DFT results

[PET-MAD-S 1.6+D3(BJ) (machine-learned potential)] BiTeF (space group #186): softest optical mode frequency at q = 0 (negative if unstable) = 12.32 cm⁻¹
[CHGNet 0.3.0 (machine-learned potential)] Ta3VO8 (space group #10), -1% biaxial strain in the (001) plane: E_strain = 0.796 meV/atom, mean biaxial stress (tension positive) = -1.045 GPa
[r2SCAN] B3 aluminium arsenide, -1.5% biaxial strain in the (110) plane: calculated minimum direct band gap = 2.680 eV; vs experiment: unstrained AlAs (F-43m): smallest direct gap 3.0 eV (300 K)
[HSE06@PBE] Al4PAs3 (space group P-43m), +2% uniaxial strain along [001], other dimensions held: calculated energy gap = 1.97 eV
[PBE] CaCd2Sb2 (space group #164): theoretical density = 5.721 g/cm^3, avg. NN distance rNN = 2.983 Å, unit-cell edge length a = 4.723 Å, c-axis length = 7.639 Å, average distance from the Sb site to its 7 nearest neighbors = 3.079 Å; vs experiment: a = 4.649, c = 7.597 Å (diffraction)
[PBE] γ-nickel, at 3 GPa: near-Fermi-level density of states (DOS, window half-width ≈ 0.2 eV) = 1.666 states/eV per atom, mean carrier speed at the Fermi energy = 2.796 10⁵ m/s, spin polarization P close to the Fermi level = -79.33 %, max. atomic spin moment ms = 0.622 μ_B, ħω_p (directional average) = 7.025 eV, (ρλ)_avg over directions = 4.130 10⁻¹⁶ Ω m²; vs experiment: Ni (Fm-3m): product of resistivity and mean free path 18.3 10⁻¹⁶ Ω m² (film, 295 K, by Fuchs' model, Fuchs-Sondheimer fit of resistivity against thickness); Ni (Fm-3m) at ambient pressure: plasma energy 4.9 eV; Ni (fcc, Fm-3m) at ambient pressure: ordered moment 0.6 μB (for Ni, 0 K, neutron diffraction)
[PBEsol] pretulite (scandium(III) phosphate), +1.5% uniaxial strain along [110], other dimensions held: softest optical mode frequency at q = 0 (negative if unstable) = 125.5 cm⁻¹, ε∞ (isotropic average) = 3.831, long-wavelength index of refraction (isotropic average) = 1.957
[vdW-DF-cx] In3GaP3As (space group #38) (remark: doubtful: it includes the strain energy of another functional's geometry): E_form = -0.21 eV/atom
[BLYP] BaSrSn2Se6 (space group #44): calculated energy gap = 0.00 eV
[PBE+D3] MgPbO2, sheet, +1.5% biaxial strain in its plane (remark: doubtful): E_vac − E_CBM = 1.56 eV
[PBE] Mn2FeAs3 (space group #6): cell volume per atom = 14.0 Å^3/atom
[SevenNet-0 (machine-learned potential)] NbTi2VS8 (space group #10): softest optical mode frequency at q = 0 (negative if unstable) = -59.07 cm⁻¹
[PBEsol] HfSiC2 (space group P63mc): calculated energy gap = 0.96 eV
[PBE] WPdSi (space group #107), on the lattice of WGeSi: near-Fermi-level density of states (DOS, window half-width ≈ 0.2 eV) = 0.877 states/eV per atom, mean carrier speed at the Fermi energy = 4.163 10⁵ m/s
[r2SCAN+rVV10] ordered BiTe0.5Se0.5 (space group #156), -3% uniaxial strain along [1-100] (remark: doubtful: the gap is so narrow that the bands may be crossed or inverted): calculated minimum direct band gap = 0.167 eV
[EAM (force field)] CoNi2Cu2 (space group #166): elastic stiffness c44 = 58.83 GPa
[r2SCAN+rVV10] MnAsTe3 (space group C2/m), on the lattice of MnPTe3: calculated energy gap = 0.00 eV
[EAM (force field)] CuAl3 (space group C2/m), -1.2% uniaxial strain along [100]: cell volume per atom = 14.0 Å^3/atom
[MACE-MPA-0 (machine-learned potential)] Cs3Cl2I (space group #187): softest optical mode frequency at q = 0 (negative if unstable) = 24.19 cm⁻¹
[r2SCAN] Ca3Fe2O6 (space group #139): max. atomic spin moment ms = 3.850 μ_B
[HSE06] ScInN2 (space group P4/mmm), +1.12% shear strain between [100] and [001]: calculated energy gap = 1.67 eV
[WC] InAlO3 (space group R3m), on the lattice of GaAlO3: orientationally averaged effective hole mass (harmonic average) = 4.243 m_e
[PBE] La3Mn3Sb4 (space group Fdd2): E_form = -0.51 eV/atom
[PET-OMat-S (machine-learned potential)] Ta3Ge5 (space group Pmmm): G_Hill = 62.69 GPa, E_VRH = 163.3 GPa, VRH Poisson's ratio = 0.303, longitudinal sound speed in the polycrystalline material = 4.489 km s⁻¹, polycrystalline transverse sound velocity = 2.388 km s⁻¹, Debye temperature from elastic constants = 308.3 K
[PBE] NaCl-type scandium monoantimonide: near-Fermi-level density of states (DOS, window half-width ≈ 0.2 eV) = 0.184 states/eV per atom, mean carrier speed at the Fermi energy = 6.501 10⁵ m/s, G_Hill = 34.63 GPa, E_VRH = 88.41 GPa, elastic stiffness c11 = 150.7 GPa, elastic stiffness c12 = 23.57 GPa
[PBEsol] ordered Sn0.125Si0.375Ge0.5 (space group #25): cell volume per atom = 23.0 Å^3/atom
[PBEsol] TaNbMoSi6 (space group #3), +1% uniaxial strain along [001]: maximum distance from Si to its first-shell neighbors = 3.293 Å, average Poisson strain = -0.169 %
[MACE-MPA-0+D3(BJ) (machine-learned potential)] AlB5N4P2 (space group Amm2): E_form = -0.42 eV/atom
[LDA] ZrNbN2 (space group #141), +2% biaxial strain in the (001) plane: D(EF) = 0.463 states/eV per atom, mean biaxial stress (tension positive) = 13.35 GPa
[PW91] PbVCSn (space group P3m1): near-Fermi-level density of states (DOS, window half-width ≈ 0.2 eV) = 0.805 states/eV per atom, mean carrier speed at the Fermi energy = 2.400 10⁵ m/s, spin polarization P close to the Fermi level = 52.37 %, max. atomic spin moment ms = 1.399 μ_B
[MACE-MPA-0 (machine-learned potential)] HfCrN (space group Cmmm): E_form = -0.87 eV/atom
[PET-OMat-S (machine-learned potential)] MgHgSbBr (space group #160) (remark: without LO-TO splitting): highest optical phonon frequency at Γ = 255 cm⁻¹